Computed values

SevenNet-l3i5 (machine-learned potential) predicts that ordered Ge₀.₂₅Si₀.₇₅ in P3m1, No. 156 (P = 2 GPa) has a lowest ω_opt(Γ) (< 0 if imaginary) of 105.0 1/cm.

PBE gives TmMn2Si in P63/mmc a formation enthalpy of -0.34 eV per atom.

PBE gives CdZn₂O₃ in I4̄m2, No. 119 a calculated direct band gap of 0.147 eV.

PET-OMat-S+D3(BJ) (machine-learned potential) gives Bi₅SbSe₆ in P3m1, No. 156 an average volume per atom of 28.8 A^3/atom.

MACE-MPA-0 (machine-learned potential) predicts that CsMn2P2 in I4/mmm (-1.6% biaxial strain in the (001) plane) has a strain-induced change in total energy of 4.099 meV per atom and a mean biaxial stress (tension positive) of -1.934 GPa.

PBEsol predicts that Ga₂AlN₂As in P3m1, No. 156 (under uniaxial strain of +3.6% in the [112̄0] direction, other dimensions fixed) has a DOS near E_F (about ±0.2 eV) of 0.151 states/eV per atom, a strain-induced change in total energy of 8.081 meV per atom and a uniaxial stress σ (positive in tension) of 5.258 GPa.

GLLB-SC predicts that GaAlInB5N8 in Pm (-0.75% biaxial strain in the (001) plane) has a calculated E_g of 4.05 eV.

PBE+D3(BJ) predicts that ordered Hg₀.₅Zn₀.₅S in P6₃mc, No. 186 has a θ_D from elastic constants of 217.1 K.

PBEsol gives antifluorite magnesium silicide a longitudinal acoustic velocity (polycrystalline average) of 7.662 km/s, an aggregate shear-wave velocity V_S of 4.794 km/s and a θ_D from elastic constants of 569.3 K. Experimentally, it has a Debye temperature of 450 K.

PET-OMAD-S (machine-learned potential) predicts that TiTaC2 in P4/mmm has an incompressibility of 271 GPa.

AM05 predicts that YLuO3 in P3m1 (+0.8% uniaxial strain along [0001]) has an average volume per atom of 12.8 A^3/atom.

LDA predicts that CdIn₂Se₂Te₂ in C2, No. 5 has a formation enthalpy of -0.41 eV per atom.

PBEsol predicts that MgGeSi in R3m, No. 160 has a formation enthalpy of -0.02 eV per atom.

PBE gives LaFeS3 in R3m (at 3 GPa) an average volume per atom of 18.7 A^3/atom.

PBE predicts that SnSiO4 in Cmmm (+2.4% biaxial strain in the (001) plane) has a lowest ω_opt(Γ) (< 0 if imaginary) of 151.9 1/cm.

PBE gives V₂Ni in Fm3̄m, No. 225 (P = 12 GPa) a lowest ω_opt(Γ) (< 0 if imaginary) of 249.5 1/cm.

PBE+U predicts that ScCr₃ZnO₈ in P6₃mc, No. 186 has a formation enthalpy of -2.43 eV per atom.

PBEsol gives HfSnS2Se2 in Cm (+2.4% biaxial strain in the (001) plane, other dimensions held) a strain-induced change in total energy of 7.017 meV per atom and a mean biaxial stress (tension positive) of 1.921 GPa.

CHGNet 0.3.0+D3(BJ) (machine-learned potential) predicts that HfO₂ (hafnia) in P4₂/nmc, No. 137 ((110) biaxial strain, ε = +1%) has an average volume per atom of 11.3 A^3/atom. Measurements on unstrained HfO2 (P21/c) find a volume of 11.53 Å³/atom (diffraction).

SevenNet-l3i5 (machine-learned potential) gives Al2PAs in R3m an average volume per atom of 22.0 A^3/atom.

PBE+U predicts that Cs₂Rb₂Mn₂O₅ in C2/c, No. 15 has a formation enthalpy of -1.67 eV per atom.

PBE predicts that Ba₂SI₂ in Ibam, No. 72 (+3% [010] uniaxial strain) has a calculated direct band gap of 2.647 eV.

r²SCAN predicts that GaBP2 in R3m (-1% biaxial strain in the (0001) plane) has a strain-induced change in total energy of 2.613 meV per atom and a mean biaxial stress (tension positive) of -2.588 GPa.

PBE gives BaTiO₃ (BTO) in Amm2, No. 38 ((001) biaxial strain, ε = -0.8%) a strain-induced change in total energy of 1.693 meV per atom and a mean biaxial stress (tension positive) of -2.515 GPa.